First-principles data

GW (G0W0@PBE) predicts that antifluorite Rb₂S ((001) plane strained biaxially by -1.6%) has a calculated band-gap energy of 3.65 eV.

HSE03 predicts that antifluorite Mg₂Si has a calculated band-gap energy of 0.45 eV. When it is measured, the band gap is 0.77 eV (extrapolated to 0 K).

GGA-PBEsol predicts that antifluorite Mg₂Ge (Fm3̄m) (pressure: 3 GPa) (remark: without LO-TO splitting) has a highest Γ-point phonon frequency of 271 cm-1.

GGA-PBEsol predicts that cubic LaZn (Pm3̄m) (remark: without LO-TO splitting) has a highest Γ-point phonon frequency of 124 cm-1.

r²SCAN predicts that hexagonal WHfC₂ (P6̄m2) has a resistivity ρ at 300 K of 69.2 μΩ-cm.

GGA-PBEsol predicts that rhombohedral Zn₃In₂ (R3̄m) (constrained to the Li₃In₂ lattice) has an electronic density of states near the Fermi level (within about 0.2 eV) of 0.396 states/eV per atom, a Drude ħω_p (rms average over x, y and z) of 11.71 eV, an in-plane Drude plasma frequency of 11.71 eV, a bare c-axis plasma frequency ωp,c of 11.71 eV, an orientation-averaged ρλ product of 5.910 10⁻¹⁶ Ω m² and an ab-plane ρ × λ of 5.894 10⁻¹⁶ Ω m².

GGA-PBEsol predicts that CaF2 (Fm-3m) (-0.5% biaxial strain in the (001) plane) (remark: doubtful) has a hole effective mass (harmonic mean over directions) of 1.880 m₀.

AM05 gives Pd (pressure: 2 GPa) a volume of 14.4 Å3/atom. When Pd (Fm-3m) at ambient pressure is measured, the volume is 14.75 Å³/atom (diffraction).